Calculated properties

tetragonal MoZrC2 [P4/mmm, No. 123], (001)-plane biaxial strain: +0.75% by DFT-PBEsol => V/N 11.4 Å^3/atom
trigonal In2BAs3 [P3m1, No. 156], +0.5% axial strain in the [0001] direction by MACE-MPA-0 (machine-learned potential) => V/N 24.6 Å^3/atom
trigonal LuYLa2O6 [P3m1, No. 156], (0001)-plane biaxial strain: -1.5% by DFT-PBE => V/N 14.9 Å^3/atom
h-Al2Ti, -1% axial strain in the [010] direction by DFT (LDA) => V/N 15.1 Å^3/atom; vs experiment: unstrained Al2Ti (Cmmm): volume = 16.09 Å³/atom (diffraction)
monoclinic AlGa2SbAs2 [Cm, No. 8], (001)-plane biaxial strain: +1% by DFT-PBEsol => V/N 25.1 Å^3/atom
HoCoCd2Ga3 [P-4m2], -1.5% biaxial strain in the (001) plane by MACE-MPA-0 (machine-learned potential) => V/N 19.2 Å^3/atom
AgScSb2O7 [I-4m2], at 2.5 GPa by rVV10 => V/N 14.2 Å^3/atom
pyrochlore Ti2Lu2O7 [Fd-3m, No. 227], at 2 GPa by PET-MAD-S 1.6 (machine-learned potential) => V/N 11.2 Å^3/atom
tetragonal PbLi2NAs [P4/mmm, No. 123] by DFT (LDA) => V/N 15.3 Å^3/atom
monoclinic Cu5In3O4 [Cm, No. 8] by DFT-r2SCAN => V/N 15.8 Å^3/atom
chalcopyrite InLiTe2 by DFT-PBE => V/N 34.1 Å^3/atom
hcp Y by PET-OMat-S (machine-learned potential) => V/N 32.9 Å^3/atom; vs experiment: volume = 33.01 Å³/atom (diffraction)